First-principles data

We ran r²SCAN on Sr2RuSnO6 (P4/mmm) (remark: doubtful) and found that its V/N is 12.8 Å³/atom.
We ran EAM (force field) on Cu2Ni9Fe (P4/mmm) (ε_[001] = +2.4%, uniaxial) and found that its V/N is 11.2 Å³/atom.
When sudovikovite (platinum(IV) selenide) ((0001)-plane biaxial strain: +2.25%) is calculated with LDA, the V/N is 19.5 Å³/atom. In the lab, unstrained PtSe2 (P-3m1) shows a volume of 20.18 Å³/atom (diffraction).
We ran r²SCAN on ordered CaBiO2I0.25Br0.75 (Cm) ((010)-plane biaxial strain: -0.5%) and found that its V/N is 20.3 Å³/atom.